First-principles data

| formula | symmetry | system | functional | remark | result | measured |
|---|---|---|---|---|---|---|
| zinc-blende SiGe | F-43m | at 4.5 GPa | WC | - | atomic volume 20.4 Å^3/atom | - |
| PbSe | P21/m | at 1.5 GPa | r2SCAN meta-GGA | - | lattice constant a 6.027 Å; b-axis length 4.105 Å; cell parameter along the c axis 10.29 Å; density ρ 7.557 g/cc; average nearest-neighbor distance ⟨dNN⟩ 2.853 Å; average distance from the Se site to its 5 nearest neighbors 3.007 Å | PbSe (Fm-3m) at ambient pressure: density 8.15 g/cm³ (300 K) |
| Sc2Rh4CuPtB2 | I4/mmm | - | GGA-PBEsol | - | calculated band-gap energy 0.00 eV | - |
| Zr2N | P42/mnm | - | PET-OMAD-S (machine-learned potential) | - | atomic volume 15.7 Å^3/atom | - |
| PtPd2In3 | P4/mmm | - | r2SCAN meta-GGA | - | density of states N(E) averaged over approximately EF ± 0.2 eV 0.332 states/eV per atom; orientationally averaged unscreened plasma frequency 7.305 eV; in-plane Drude plasma frequency 7.507 eV; intraband plasma frequency ωp (E ∥ c) 6.883 eV; ρ0λ averaged over transport directions 10.12 10⁻¹⁶ Ω m²; ρλ figure of merit for basal-plane transport 9.561 10⁻¹⁶ Ω m² | - |
| Ra2TlTaO6 | Fm-3m | - | r2SCAN meta-GGA | - | formation energy from the elements -2.61 eV/atom | - |
| Sr2CaO3 | P-3m1 | - | GW (G0W0 from PBE) | - | calculated band-gap energy 5.03 eV | - |
| LaAu2ZnSn | F222 | - | r2SCAN meta-GGA | - | calculated band-gap energy 0.00 eV | - |
| Re2MoS4Se2 | P-6m2 | - | r2SCAN+D3(BJ) | - | density of states N(E) averaged over approximately EF ± 0.2 eV 0.425 states/eV per atom; spin polarization near the Fermi level 64.15 %; largest atomic spin magnetic moment 0.602 Bohr magnetons | - |
| KRb3I4Br2Cl2 | P1 | - | HSE06 hybrid DFT | - | Hill-averaged shear modulus GH 3.39 GPa; Hill-averaged Young's modulus 9.06 GPa; ω_max(Γ) of the simulation cell 194.1 cm^-1; Rb2I2BrCl–K2I2BrCl mixing energy (Cm endmembers as reference) 4.406 meV/atom; νH 0.338; speed of sound (longitudinal, polycrystalline) 2.073 km/s | - |
| Lu2WO6 | I-42m | - | HSE06 hybrid DFT | - | formation energy from the elements -3.00 eV/atom | - |
| ScTaO4 | C2/c | -2.4% biaxial strain in the (001) plane | GGA-PBEsol | - | energy relative to the unstrained structure 10.53 meV/atom; mean in-plane stress (negative in compression) -6.707 GPa | - |
| BaZnOSe | P63mc | - | GGA-PBEsol | - | calculated min. direct gap 1.971 eV | - |
| bct In | - | -0.8% uniaxial strain along [110] | GGA-PBEsol | - | e-ph coupling constant 0.855; electron mean free path (EMFP) at room temperature 10.14 nm | unstrained In (I4/mmm): electron–phonon coupling constant 0.805 (tunnelling) |
| CsSrBiBr6 | P312 | -0.8% biaxial strain in the (11-20) plane | HISS | - | calculated band-gap energy 4.79 eV | - |
| ZnGa2Se4 | P-42m | - | GW (G0W0 from r2SCAN) | - | calculated min. direct gap 2.489 eV | ZnGa2Se4 (defective stannite, I-42m): band gap 2.32 eV (single crystal, 298 K, optical absorption) |
| PbAl2O4 | P6322 | - | HSE06 hybrid DFT | - | calculated band-gap energy 4.42 eV | - |
| NiZrO3 | R-3 | - | M06-SX | - | magnetic moment per atom 0.40 μB per atom | - |
| HgAlSBr | P3m1 | - | PET-MAD-S 1.6+D3(BJ) (machine-learned potential) | - | formation energy from the elements -0.97 eV/atom | - |
| CsNdSe2 | R-3m | on the lattice of CsNdS2 | GGA-PBEsol | - | average nearest-neighbor distance ⟨dNN⟩ 2.995 Å; average distance from the Se site to its 3 nearest neighbors 2.859 Å | - |
| MgGa4P4S | R3m | on the lattice of CdGa4P4S | GGA-PBEsol | doubtful | ε(0) 11.8 | - |
| Ru7Rh | Cmm2 | - | GGA-PBEsol | - | calculated band-gap energy 0.00 eV | - |
| Sc3Ru2Au | Cmmm | - | GGA-PBEsol | - | bulk modulus K 148 GPa | - |
| LuCuO2 | P63/mmc | - | PET-OMat-S+D3(BJ) (machine-learned potential) | - | bulk modulus K 134 GPa | - |